1. In3Ga4P3As4 (space group R3m), Cd substituting for In (next to 4 As), 1 in 9: r²SCAN (remark: doubtful: the moment doesn't fit the electron count, so bands are partly filled on this k-mesh) net spin moment of the cell 0.525 μB, largest spin moment on one atom 0.051 μB
2. HfSSe (space group P2_1/m), free-standing 2D crystal, 2 layers: PET-OMat-S+D3(BJ) (machine-learned potential) cleavage energy 0.42 J/m²
3. LaW8C9 (space group R3m), far pair: r²SCAN (remark: doubtful) interaction energy of the pair (negative for attraction) -0.935 eV
4. Sc2Pt9Zn (space group P4/mmm), neutral Vac(Pt) (site 2 of 4), 24-atom cell: HISS density of states within about 0.4 eV of the Fermi level 0.489 states/eV per atom
5. CdSn2I6 (space group C2/m), neutral I(i), 27-atom cell: HSE06+D3(BJ) (remark: doubtful: the cell, or its vacuum, may be too small for this result) computed widest gap near the Fermi level 0.839 eV, computed gap between filled and empty levels 0.000 eV
6. ordered Cd0.5Hg0.5S0.25Se0.75 (space group R3m), neutral Vac(Se) (next to 1 Cd and 3 Hg), 32-atom cell, from the pure elements: r²SCAN formation energy 2.19 eV
7. Ti2Ga3 (space group P4/m), (110) face, 4.4 Å film: r²SCAN mean distance to the nearest neighbour 2.626 Å, distance between the film's outermost nuclei 3.146 Å, shortest distance between two atoms 2.567 Å
8. CsCdAs (space group P4/nmm): GGA-PBEsol lowest optical phonon at the zone centre (negative if imaginary) 38.67 cm⁻¹
9. TaMoReSe6 (space group Cm), free-standing 2D crystal, 1 layer: BEEF-vdW formation energy -0.55 eV per atom
10. ordered Ga0.625Al0.375N (space group R3m), Eu(Al) (site 2 of 3), 16.7% Eu: r²SCAN net spin moment of the cell 6.006 μB, largest spin moment on one atom 6.184 μB
11. ordered Na0.5Li0.5BeAs (space group P-3m1), (11-20) face, 7.6 Å film: HSE ionization potential 4.88 eV
12. ordered PtSe1.5Te0.5 (space group Pm): rev-vdW-DF2 density of states within about 0.4 eV of the Fermi level 0.327 states/eV per atom
13. Sc5Pt4Sn (space group P4/mmm), Ti(Sc) (site 3 of 3), 1 in 20: optB88-vdW (remark: doubtful: it includes the strain energy of another functional's geometry) substitution energy 1.08 eV
14. Chevrel-phase Mo6BiSe8: GGA-PBEsol density of states within about 0.4 eV of the Fermi level 0.419 states/eV per atom
15. NaOsO3 (space group Pnma), (100) face, 10.7 Å film: HSE (remark: doubtful: it includes the strain energy of another functional's geometry) surface energy 0.91 J/m²
16. Sc6RhAs2 (space group P-62m), (10-10) face, 12.7 Å film: GGA-PBEsol work function 3.03 eV
17. Ni2GeO4 (space group Fd-3m), Au substituting for Ni, 1 in 8: SOGGA11-X (remark: doubtful: the moment doesn't fit the electron count, so bands are partly filled on this k-mesh) computed widest gap near the Fermi level 1.121 eV, computed gap between filled and empty levels 0.000 eV, net spin moment of the cell 14 μB, largest spin moment on one atom 1.761 μB
18. Ni2SnTe2 (space group P63/mmc), sheet, 2 layers: TM density of states within about 0.2 eV of the Fermi level 0.606 states/eV per atom
19. Ti5Al2C3 MAX phase: HISS density of states within about 0.4 eV of the Fermi level 0.240 states/eV per atom
20. BaRhF6 (space group R-3m), O(F), 5.56% O: GGA-PBEsol density of states within about 0.4 eV of the Fermi level 0.510 states/eV per atom, spin polarisation near the Fermi level -45.91 %, net spin moment of the cell 4 μB, largest spin moment on one atom 0.766 μB
21. ordered Mg0.5Zn0.5O (space group Pmma), (100) face, 6.4 Å film: GW (G0W0 from r2SCAN) computed smallest direct gap 5.005 eV [experimental value: Mg0.5Zn0.5O (alloy, P63mc): band gap 4.5 eV (film)]
22. Ba2CN2I2 (space group C2/m), neutral Vac(Ba), 28-atom cell: r²SCAN mean outward shift of the defect site's first shell of neighbours 0.647 Å, largest shift of a host atom 0.704 Å
23. Ag4SnSe5, (001)-oriented film, about 8 Å thick, with Ti for the outermost Sn: HSE computed band gap 0.00 eV
24. ordered Cd0.75Zn0.25Se0.5Te0.5 (space group Pm), I(Se) (next to 3 Cd and 1 Zn), 1 in 8: SevenNet-0 (machine-learned potential) substitution energy 0.13 eV